First-principles data

We ran r2SCAN on Mn2CoNiGe2 [P21/m] and found that its calculated bandgap energy is 0.0 eV.

When the (001) surface plane of BiTh$_{2}$ [I4/mmm] is calculated with r2SCAN+rVV10, the surface formation energy is 0.9 J/m^2.

We ran HSE06 on Ba$_{2}$Bi$_{2}$O$_{5}$ [P$\bar{3}$] and found that its calculated bandgap energy is 4.0 eV.

When Li$_{2}$Mg$_{2}$O$_{3}$ [R$\bar{3}$m] is calculated with HSE06, the calculated bandgap energy is 6.5 eV.

When the (001) surface plane of Al$_{2}$GeSb$_{4}$Zn [P$\bar{4}$2m] is calculated with r2SCAN+rVV10, the surface formation energy is 0.8 J/m^2.

We ran r2SCAN+rVV10 on O$_{8}$RbV$_{3}$ [P2$_{1}$/m] and found that its modulus of elasticity in shear is 23 GPa and its Young modulus is 57 GPa.

We ran r2SCAN on OZr$_{3}$ [P321] and found that its average volume per atom is 18 Å^3/atom. In experiments on OZr3 (R-3c), the volume is 17.83 Å³/atom (diffraction).

We ran r2SCAN+rVV10 on Cu2HgSnTe4 [Pmn21, orthorhombic] and found that its bulk modulus B is 51 GPa.

We ran r2SCAN on hafnium [P6/mmm] and found that its modulus of elasticity in shear is 69 GPa and its Young modulus is 171 GPa. Experiment gives Hf (hcp, P63/mmc) a shear modulus of 56 GPa (polycrystal, 298 K) and a Young's modulus of 140 GPa (293 K).

We ran r2SCAN+U on Co$_{8}$FIO$_{31}$S$_{7}$ [Pm] and found that its average volume per atom is 12 Å^3/atom.

When the (11$\bar{2}$) surface plane of monoclinic strontium iron tungstate is calculated with r2SCAN, the surface formation energy is 1.1 J/m^2.

We ran r2SCAN+rVV10 on Ag$_{2}$MgO$_{4}$Sn [C2/c] and found that its net magnetic moment μ is 0.0 Bohr magnetons per atom.

When the (100) surface plane of Fe$_{2}$Mn$_{4}$V$_{5}$ [I4/mmm] is calculated with r2SCAN, the E$_{vac}$ − E$_{F}$ is 3.6 eV.

We ran r2SCAN on the (110) surface plane of CoO$_{6}$Pb$_{2}$Ta [Fm$\bar{3}$m] (non-spin-polarized) and found that its surface formation energy is 1.1 J/m^2.

We ran r2SCAN on the (011) surface plane of Mo$_{4}$N$_{15}$Ti$_{12}$ [Fmm2] and found that its r²SCAN adsorption energy of H is -0.48 eV, its r²SCAN adsorption energy of N is -1.75 eV and its r²SCAN adsorption energy difference ΔE_H* − ΔE_N* is 1.27 eV.

We ran r2SCAN on the (11$\bar{2}$0) surface plane of AuPdTl$_{3}$ [P3m1] (slab: large) and found that its r²SCAN adsorption energy of H is 0.15 eV, its ΔE_CO* (r2SCAN) is -0.70 eV and its atomic hydrogen adsorption energy minus CO adsorption energy from the r²SCAN meta-GGA is 0.85 eV.

When B$_{5}$La$_{2}$Os$_{3}$ [C2] is calculated with r2SCAN+rVV10, the enthalpy of formation is -0.3 eV atom⁻¹.

When Ag$_{2}$GeMgS$_{4}$ [I$\bar{4}$] is calculated with HSE06, the calculated bandgap energy is 2.5 eV.

We ran r2SCAN on SiTe$_{15}$Zr$_{9}$ [P3m1] and found that its modulus of elasticity in shear is 19 GPa and its Young modulus is 47 GPa.

When the (110) surface of Zr2Ir [I4/mcm] is calculated with r2SCAN, the surface formation energy is 1.9 J/m^2.

When Au$_{3}$CuIn$_{2}$Ti$_{2}$ [P$\bar{4}$m2] is calculated with HSE06, the calculated bandgap energy is 0.0 eV.

We ran r2SCAN+U on Al$_{2}$Ni$_{5}$O$_{8}$ [Immm] and found that its modulus of elasticity in shear is 114 GPa and its Young modulus is 287 GPa.

When B$_{4}$Hf$_{3}$Si [Pmmm] is calculated with r2SCAN, the average volume per atom is 12 Å^3/atom.

When magnesium dodecaboride [Fm$\bar{3}$m] is calculated with r2SCAN+rVV10, the enthalpy of formation is 0.0 eV atom⁻¹. Measurements on MgB12 (phase not stated) find a formation enthalpy of -221.8 kJ/mol (298 K).